Q: What does DFT-PBEsol give for YPd2Sn in Fm-3m (remark: doubtful: differences from other cells or methods may come from unequal k-meshes, smearings or other settings; without LO-TO splitting)?
A: The maximum zone-center phonon frequency (no LO-TO splitting) is 174 cm-1.

Task: estimate the DFT-PBEsol result for CsHgBiBr3Cl3 in P1 (remark: doubtful: it relaxed to a cell whose proportions differ from the given one's by over 8%; without LO-TO splitting).
Answer: maximum zone-center phonon frequency (no LO-TO splitting) 232 cm-1

Q: What does DFT-PBEsol give for orthorhombic Sn3S2Se in Immm (in the unit cell of Pb3S2Se) (remark: without LO-TO splitting)?
A: The maximum zone-center phonon frequency (no LO-TO splitting) is 171 cm-1.

Q: What does PET-OMat-S (machine-learned potential) give for tetragonal Co2B in I4/mcm (external pressure of 8 GPa) (remark: without LO-TO splitting)?
A: The maximum zone-center phonon frequency (no LO-TO splitting) is 548 cm-1.

Task: estimate the DFT-PBEsol result for hexagonal ordered ZrAgGa0.5Al0.5 in P-6m2 (remark: without LO-TO splitting).
Answer: maximum zone-center phonon frequency (no LO-TO splitting) 307 cm-1

Q: What does PET-OMAD-S (machine-learned potential) give for MgSc2HfN4 in P2/m (+3% uniaxial strain along [100]) (remark: without LO-TO splitting)?
A: The maximum zone-center phonon frequency (no LO-TO splitting) is 670 cm-1.

Q: What does DFT-PBEsol give for Pt2NiGa in P4/mmm (+4.5% shear strain between [001] and [100]) (remark: without LO-TO splitting)?
A: The maximum zone-center phonon frequency (no LO-TO splitting) is 247 cm-1.

Task: estimate the DFT-PBEsol result for Ag2S in Cmcm (remark: without LO-TO splitting).
Answer: maximum zone-center phonon frequency (no LO-TO splitting) 294 cm-1

Q: What does DFT-PBEsol give for monoclinic In2ScLaN4 in C2/m (remark: without LO-TO splitting)?
A: The maximum zone-center phonon frequency (no LO-TO splitting) is 557 cm-1.

Q: What does DFT-r2SCAN give for LuZnSn2 in P4/nmm (remark: without LO-TO splitting)?
A: The maximum zone-center phonon frequency (no LO-TO splitting) is 166 cm-1.

Task: estimate the HSE12s result for L12 Au3Ni (remark: without LO-TO splitting).
Answer: maximum zone-center phonon frequency (no LO-TO splitting) 167 cm-1

Task: estimate the PET-OMat-S (machine-learned potential) result for tetragonal Cu2AgI4 in I-4 (remark: without LO-TO splitting).
Answer: maximum zone-center phonon frequency (no LO-TO splitting) 153 cm-1

Q: What does HISS give for Ta3Tl in P4/mmm (at 3 GPa) (remark: without LO-TO splitting)?
A: The maximum zone-center phonon frequency (no LO-TO splitting) is 196 cm-1.

Q: What does DFT-PBEsol give for WTi3Si3Ge in Pm (remark: without LO-TO splitting)?
A: The maximum zone-center phonon frequency (no LO-TO splitting) is 422 cm-1.

Task: estimate the DFT-HSE06 result for cubic ZnMgSi in F-43m (remark: without LO-TO splitting).
Answer: maximum zone-center phonon frequency (no LO-TO splitting) 252 cm-1

Q: What does DFT-PBEsol give for tetragonal Au3Zr2Mg in P4/mmm (remark: without LO-TO splitting)?
A: The maximum zone-center phonon frequency (no LO-TO splitting) is 240 cm-1.

Q: What does DFT-PBEsol give for trigonal WPtBaO6 in P312 (remark: without LO-TO splitting)?
A: The maximum zone-center phonon frequency (no LO-TO splitting) is 743 cm-1.

Q: What does PET-OMAD-S (machine-learned potential) give for trigonal ordered Ba0.5Sr0.5AuP in P-3m1 (remark: without LO-TO splitting)?
A: The maximum zone-center phonon frequency (no LO-TO splitting) is 221 cm-1.

Q: What does DFT-PBEsol give for hexagonal Ga2CuAgO4 in P-6m2 (-2.4% (0001) biaxial strain) (remark: without LO-TO splitting)?
A: The maximum zone-center phonon frequency (no LO-TO splitting) is 735 cm-1.

Task: estimate the DFT (LDA) result for Cr3Ge in Pm-3n (-3% biaxial strain in the (001) plane) (remark: without LO-TO splitting).
Answer: maximum zone-center phonon frequency (no LO-TO splitting) 384 cm-1

Task: estimate the PET-MAD-S 1.6 (machine-learned potential) result for trigonal In4NAs2P in P3m1 (remark: without LO-TO splitting).
Answer: maximum zone-center phonon frequency (no LO-TO splitting) 516 cm-1

Q: What does GFN1-xTB (tight binding) give for Pb4SSe2Te in P2/m (-1.6% biaxial strain in the (001) plane) (remark: without LO-TO splitting)?
A: The maximum zone-center phonon frequency (no LO-TO splitting) is 227 cm-1.

Task: estimate the DFT-PBEsol result for tetragonal Al2CuAgSe4 in I-4 (external pressure of 4 GPa) (remark: without LO-TO splitting).
Answer: maximum zone-center phonon frequency (no LO-TO splitting) 387 cm-1

Task: estimate the MACE-MPA-0 (machine-learned potential) result for tetragonal AuTi3 in P4/mmm (remark: without LO-TO splitting).
Answer: maximum zone-center phonon frequency (no LO-TO splitting) 257 cm-1

Task: estimate the DFT-PBEsol result for tetragonal ordered K0.5Na0.5SnBi in P4mm (remark: without LO-TO splitting).
Answer: maximum zone-center phonon frequency (no LO-TO splitting) 128 cm-1

Q: What does DFT-PBEsol give for trigonal PbInScBr6 in P312 (remark: without LO-TO splitting)?
A: The maximum zone-center phonon frequency (no LO-TO splitting) is 222 cm-1.

Task: estimate the PET-MAD-S 1.6 (machine-learned potential) result for trigonal TiTa2Si2C5 in P3m1 (remark: without LO-TO splitting).
Answer: maximum zone-center phonon frequency (no LO-TO splitting) 831 cm-1

Task: estimate the rev-vdW-DF2 result for trigonal PtSnS4 in P-3m1 (remark: without LO-TO splitting).
Answer: maximum zone-center phonon frequency (no LO-TO splitting) 344 cm-1

Q: What does DFT-HSE06 give for monoclinic Ga4SrO7 in C2/c (+1.6% [001] uniaxial strain) (remark: without LO-TO splitting)?
A: The maximum zone-center phonon frequency (no LO-TO splitting) is 833 cm-1.

Task: estimate the DFT-PBEsol result for rhombohedral Mn2SrBa2O8 in R-3m (+1.5% (0001) biaxial strain) (remark: without LO-TO splitting).
Answer: maximum zone-center phonon frequency (no LO-TO splitting) 861 cm-1

Q: What does DFT-r2SCAN give for cubic ZnSe (remark: without LO-TO splitting)?
A: The maximum zone-center phonon frequency (no LO-TO splitting) is 204 cm-1.
In the lab, it shows a highest zone-centre phonon of 205 cm⁻¹ (zinc blende, powder, 300 K, Raman scattering).

Q: What does DFT-PBEsol give for trigonal AlIn3N3P in P3m1 (remark: without LO-TO splitting)?
A: The maximum zone-center phonon frequency (no LO-TO splitting) is 681 cm-1.